Calculated properties

| crystal | symmetry | case | lab value | theory | remark | result |
|---|---|---|---|---|---|---|
| Mg5CdIr4Ag2 | I4/mmm | - | - | DFT-PBEsol | - | atomic volume 16 Å³ per atom |
| monoclinic HgPbSTe | Cm | - | - | DFT-PBEsol | - | d_avg (Hg site to first-shell neighbours) 2.890 Å |
| hexagonal close-packed Al | - | - | - | DFT (LDA) | - | product of resistivity and electron mean free path in the ab plane 4.864 10⁻¹⁶ Ω m²; ρλ product along [001] 4.397 10⁻¹⁶ Ω m²; structural energy difference ΔE relative to the fcc phase 37.24 meV atom⁻¹ |
| monoclinic In3MgBa2 | Cm | (001) in-plane biaxial strain of -0.75% | - | DFT-PBEsol | - | calculated band-gap energy 0.0 eV |
| rhombohedral ordered In0.4Sc0.6N | R3m | - | - | SCAN0 | - | calculated band-gap energy 3.4 eV |
| Sr2SCl2 | R-3m | - | - | HSE06+D3 | - | calculated minimum direct band gap 5.262 eV |
| tetragonal AuCuY10 | I4/mmm | - | - | DFT-r2SCAN | - | atomic volume 30 Å³ per atom |
| SrIn2SnO6 | R3 | - | - | DFT-PBEsol | - | ⟨ε∞⟩ 4.637; long-wavelength index of refraction (isotropic average) 2.153 |
| TaHfSi2P2 | P4mm | - | - | DFT-r2SCAN | - | density of electronic states g(E) within roughly 0.2 eV on either side of the Fermi level 0.201 states/eV per atom; directionally averaged bare plasma frequency 4.021 eV; in-plane Drude plasma frequency 4.685 eV; Drude plasma energy ħω_p along the c axis 2.145 eV; orientation-averaged ρλ product 22.46 10⁻¹⁶ Ω m²; product of resistivity and electron mean free path in the ab plane 17.19 10⁻¹⁶ Ω m² |
| beta-As2Te3 | R-3m | +1.6% biaxial strain in the (0001) plane | unstrained As2Te3 (C2/m): volume = 28.45 Å³/atom (diffraction) | DFT (LDA) | - | atomic volume 27 Å³ per atom |
| monoclinic ScYLi2Se2S2 | P2/m | - | - | r²SCAN+D3(BJ)-ATM | - | hole effective mass (harmonic mean over directions) 0.590 m_0; max. Γ phonon freq. (computed cell) 340.1 1/cm |
| rhombohedral Sn4PbS5 | R-3m | - | - | MACE-MPA-0 (machine-learned potential) | - | softest optical mode frequency at q = 0 (negative if unstable) -34.30 1/cm |
| PdCo3GeSi3 | R3 | - | - | DFT-HSE06 | - | calculated band-gap energy 0.0 eV |
| T′-CuLa2O4 | I4/mmm | - | CuLa2O4 (Cmce): highest zone-centre phonon = 684 cm⁻¹ (10 K, infrared reflectance with Kramers-Kronig analysis) | DFT-r2SCAN | without LO-TO splitting | top zone-centre optical mode 493 1/cm |
| K2CsNbO4 | I-4 | - | - | DFT-HSE06 | - | calculated minimum direct band gap 5.028 eV |
| monoclinic SnGa3CN3 | Pm | - | - | DFT-r2SCAN | doubtful | ⟨ε∞⟩ 6.514 |
| tetragonal ZnP2 | I4_122 | - | - | SOGGA | - | CBM effective mass 0.26 m_0 |
| cubic NiWTi2 | Fm-3m | - | - | DFT-HSE06 | - | elastic constant C44 80.06 GPa; Voigt-Reuss-Hill Poisson ratio ν_VRH 0.296; polycrystalline longitudinal sound velocity 5.617 km s⁻¹; speed of sound (shear waves, polycrystal) 3.024 km s⁻¹; θD from elastic constants 412.5 K |
| triclinic SnCoCl5F | P1 | at a pressure of 1 GPa | - | DFT-PBEsol | without LO-TO splitting | top zone-centre optical mode 391 1/cm |
| trigonal SiC | P3m1 | under uniaxial strain of -3% in the [11-20] direction | unstrained SiC (3C, F-43m): smallest direct gap = 6.0 eV (298 K) | GLLB-SC | - | calculated minimum direct band gap 3.815 eV |
| GaAlO3 | R32 | - | - | optB88-vdW | doubtful: it includes the strain energy of another functional's geometry | formation energy from the elements -2.7 eV atom⁻¹ |
| GaBNP | P3m1 | -1.5% biaxial strain in the (10-10) plane | - | vdW-DF-cx | - | atomic volume 12 Å³ per atom |
| cubic ZnAgNi2 | Fm-3m | at a pressure of 16 GPa | - | DFT-r2SCAN | doubtful | avg. Fermi velocity vF 6.467 10⁵ m/s |
| trigonal Zr2YN3 | P-3m1 | - | - | DFT-PBEsol | - | formation energy from the elements -1.9 eV atom⁻¹ |